Simulation summary

Compound, Symmetry, Case, Functional, Volume [Å³/atom], measured
orthorhombic CdVO₃, Cmcm, Cmc21 symmetry before relaxation, LDA, 15.7, CdVO3 (Pnma): volume 13.39 Å³/atom (diffraction)
trigonal Rb₃As₅O₉, P31m, -, PBE, 22.5, -
GeSi2N4, Imma, -2.4% biaxial strain in the (001) plane, MACE-MPA-0 (machine-learned potential), 8.7, -
Ru4PdNi3Si4, Pm, +0.5% uniaxial strain along [010], r2SCAN, 12.4, -
face-centered cubic Ir, -, -, rSCAN, 14.2, volume 14.15 Å³/atom (diffraction)
rock-salt KF, -, -, LDA, 17.2, volume 19.11 Å³/atom (diffraction)
cubic BaTiO₃, -, -, PBE+U, 13.2, volume 12.86 Å³/atom (diffraction)
orthorhombic NbZr₃N₄, Cmmm, -, PET-OMAD-S (machine-learned potential), 11.4, -
orthorhombic Al₂GaAs₃, Imm2, -, MACE-MPA-0 (machine-learned potential), 23.5, -
SiGe, P63mc, -3% biaxial strain in the (0001) plane, PET-OMat-S (machine-learned potential), 20.9, -
trigonal PdPt₂, P3̄m1, -, PBE, 15.5, -
trigonal InAl₃N₄, P3m1, P = 8 GPa, PET-OMat-S (machine-learned potential), 11.4, -
ThZr2O6, P-31m, -, r2SCAN, 14.3, -
trigonal W₄S₃Se₅, P3m1, -1.5% biaxial strain parallel to (0001), GFN1-xTB (tight binding), 17.6, -
orthorhombic HgCdSeTe, Pmm2, -, PBEsol, 31.5, -
trigonal InAl₂Sb₃, P3m1, -, PET-OMat-S (machine-learned potential), 32.2, -
rhombohedral ZnAl, R3̄m, +3% biaxial strain parallel to (0001), LAK, 16.2, -
MnNiP2S6, C2, -3.6% biaxial strain in the (001) plane, LDA, 16.3, -
orthorhombic YAl₂N₃, Cmc2₁, -, PET-MAD-S 1.6 (machine-learned potential), 12.4, -
ThCr2Si2-type LaPd₂As₂, -, +1.5% biaxial strain parallel to (001), PBEsol, 19.2, -
TaNbN2, Pmma, +1% uniaxial strain along [010], PET-OMat-S (machine-learned potential), 10.9, -
cubic WO₃, -, -1.5% uniaxial strain parallel to [110], r2SCAN, 13.6, unstrained WO3 (P21/c): volume 13.24 Å³/atom (diffraction)
orthorhombic Fe₂CoNi, Pmmm, -0.5% uniaxial strain parallel to [010], PBEsol, 10.9, -
trigonal SnSi₅C₆, P3m1, -, SevenNet-0 (machine-learned potential), 11.5, -
tetragonal K₂SnBr₆, -, -, MACE-MPA-0 (machine-learned potential), 36.3, -
tetragonal RuNiAl₂, P4/mmm, +2.4% uniaxial strain parallel to [001], PBEsol, 12.7, -
trigonal Ga₃P₂Sb, P3m1, -, PET-OMat-S (machine-learned potential), 23.7, -
rhombohedral CaTi₄S₈, R3̄m, +2% uniaxial strain parallel to [112̄0], PBE, 21.5, -
orthorhombic Li₂SrV₂O₇, Cmcm, -, PBE+U, 10.7, -
orthorhombic AuAsF₄, Cmmm, P = 8 GPa, MACE-MPA-0 (machine-learned potential), 14.9, -
trigonal K₃AgCr₂O₈, P3̄m1, -, PET-OMat-S+D3(BJ) (machine-learned potential), 16.0, -
trigonal SnHf₂MoS₈, P3m1, -, PBE+D3(BJ), 20.5, -